Simulation summary

compound; symmetry; case; expt.; functional; remark; result
Bi6NbO12; R-3; -; -; HSE06, intrinsic part, bands filled at 300 K; -; "spin Hall conductivity in HSE06 25 ħ/e S/cm; spin Hall conductivity in HSE06 with the spin along its own flow 38 ħ/e S/cm"
Sc2Mg2Ag; I4/mmm; -; -; isotropic Eliashberg theory in r²SCAN; -; superconducting temperature by isotropic Eliashberg theory 0.1 K
MgSb2O4; P42/mbc; -; -; Boltzmann equation in the hybrid HSE06; -; "share of the lattice thermal conductivity that is tunnelling between modes at 300 K by the Boltzmann equation in HSE06 8.14 %; ratio of the best direction's lattice thermal conductivity to the worst's at 300 K by the Boltzmann equation in HSE06 1.88; lattice thermal conductivity in its worst direction at 300 K by the Boltzmann equation in HSE06 3.10 W/(m K); mean width of the phonons, as a share of their frequency, at 300 K by the Boltzmann equation in HSE06 1.98 %; mean lattice thermal conductivity at 300 K by the Boltzmann equation in HSE06 4.01 W/(m K); mean lattice thermal conductivity in HSE06 at 300 K in grains of 20 nm 2.07 W/(m K)"
In2S3; R-3c; -; -; MPB, on r²SCAN+rVV10 with the gap of HSE06; the shortest wavelength that was tried; shortest wavelength at which a waveguide's dispersion is anomalous 928 nm
MgCdO2; R-3m; -; -; HSE06 with spin-orbit coupling where it matters, averaged at 300 K, over all directions; -; mean hole mass in HSE06 1.25 mₑ
CuIn3Sb2Te2; P-4m2; -; -; r²SCAN; -; energy of formation -0.30 eV per atom
MgSO4; Cmcm; -; -; r²SCAN; -; "shear modulus 56 GPa; Young's modulus 134 GPa"
LiMnTiO4; C2/c; (111) surface; -; r²SCAN; -; surface energy 0.97 J/m²
ZrAl4C4; P-3m1; start: PBEsol; -; G₀W₀@PBEsol; -; "lifetime of electrons at 2 eV by G0W0 from PBEsol 6.9 fs; inelastic mean free path of electrons at 2 eV by G0W0 from PBEsol 4.4 nm; lifetime of holes at 2 eV by G0W0 from PBEsol 4.3 fs; inelastic mean free path of holes at 2 eV by G0W0 from PBEsol 1.9 nm; inelastic mean free path of electrons at 5 eV by G0W0 from PBEsol 1.8 nm"
Ti2Ge; P-62m; -; -; r²SCAN+rVV10; -; bulk modulus 144 GPa
Cr2SiO4; Fddd; -; volume = 10.89 Å³/atom (diffraction); r²SCAN; -; volume 10.9 Å³ per atom
ε-Au3In; -; -; -; G₀W₀@r²SCAN; -; "lifetime of electrons at 2 eV by G0W0 20.0 fs; inelastic mean free path of electrons at 2 eV by G0W0 20.8 nm; inelastic mean free path of electrons at 5 eV by G0W0 4.6 nm; lifetime of holes at 2 eV by G0W0 15.3 fs; inelastic mean free path of holes at 2 eV by G0W0 12.7 nm"
Tl2Cu2SnTe4; Fmm2; -; -; r²SCAN+rVV10; -; net moment 0.00 μB per atom
CaTe3O8; C2/c; -; volume = 13.37 Å³/atom (diffraction); r²SCAN+rVV10; -; volume 13.2 Å³ per atom
GeSe2; Fdd2; -; -; r²SCAN+rVV10; -; volume 29.2 Å³ per atom
Ac3SnSe2; P-3m1; -; -; r²SCAN+rVV10; -; "shear modulus 30 GPa; Young's modulus 75 GPa"
MnPd4Au4; I4/mmm; -; -; r²SCAN; -; "resistivity times mean free path 11.2 10⁻¹⁶ Ω m²; resistivity times mean free path, along the best axis 10.7 10⁻¹⁶ Ω m²; resistivity times mean free path, along the worst axis 12.3 10⁻¹⁶ Ω m²; spin polarisation of the current, negative for the minority spin 15 %"
InGaAsP; R3m; -; -; r²SCAN; -; net moment 0.00 μB per atom
GeSb2S4; R3m; -; -; r²SCAN+rVV10; -; "density 4.52 g/cm³; energy above competing phases 116 meV/atom; cohesive energy 3.34 eV/atom"
Ga2Al2SnSb2Se; Fmm2; -; -; HSE06; -; calculated band gap 0.87 eV
CuMg7O8; P4/mmm; -; -; r²SCAN+U; -; bulk modulus 169 GPa
YBiO3; R3c; -; -; DD-RSH-CAM with spin-orbit coupling; -; calculated excess of the least direct gap over the band gap by DD-RSH-CAM 0.11 eV
karrooite (MgTi2O5); Cmcm; -; -; r²SCAN, from the elastic constants; -; "longitudinal sound speed of a polycrystal 8.82 km/s; shear sound speed of a polycrystal 4.67 km/s; Debye temperature from the elastic constants 690 K"
K2NiF4-type Ba2ZrO4; -; -; -; r²SCAN; -; "change of the mean refractive index with pressure 2.03 10⁻³ per GPa; largest stress-optic coefficient 5.16 per TPa; largest acousto-optic figure of merit for longitudinal sound 2.03 10⁻¹⁵ s³/kg; largest Brillouin figure n⁷p²/ρv 48.6 10⁻⁹ m² s/kg"
Hf2NbTc3; P4/mmm; -; -; vdW-DF3-opt2; -; volume 16.6 Å³ per atom
Cu2InAlO4; P-3m1; -; -; r²SCAN; -; energy of formation -1.70 eV per atom
CaY2Se2S2; P2/m; (111) surface; -; r²SCAN+rVV10; -; surface energy 0.58 J/m²
GaNbI8; Cmcm; -; -; r²SCAN+U; -; "density 4.47 g/cm³; energy above competing phases -4 meV/atom"
Ba2AgInO4; P4/mmm; -; -; r²SCAN; -; "density 6.27 g/cm³; energy above competing phases 14 meV/atom; cohesive energy 4.64 eV/atom"
Sb2TeS2; R3m; -; -; vdW-DF-cx; -; net moment 0.00 μB per atom
NiAs-type ScTe; -; -; -; r²SCAN+rVV10; -; "mean ε2 of the transitions between bands from 800 to 2500 nm 19.2; mean absorption of a small sphere in water from 700 to 1350 nm 12.4 μm² per μm³; mean absorption of a small sphere in water from 400 to 700 nm 17.5 μm² per μm³"
Ca2VO3; P-3m1; -; -; Boltzmann equation in r²SCAN; -; "share of the lattice thermal conductivity that is tunnelling between modes at 300 K by the Boltzmann equation in r2SCAN 1.01 %; mean width of the phonons, as a share of their frequency, in r2SCAN at 300 K 0.8 %"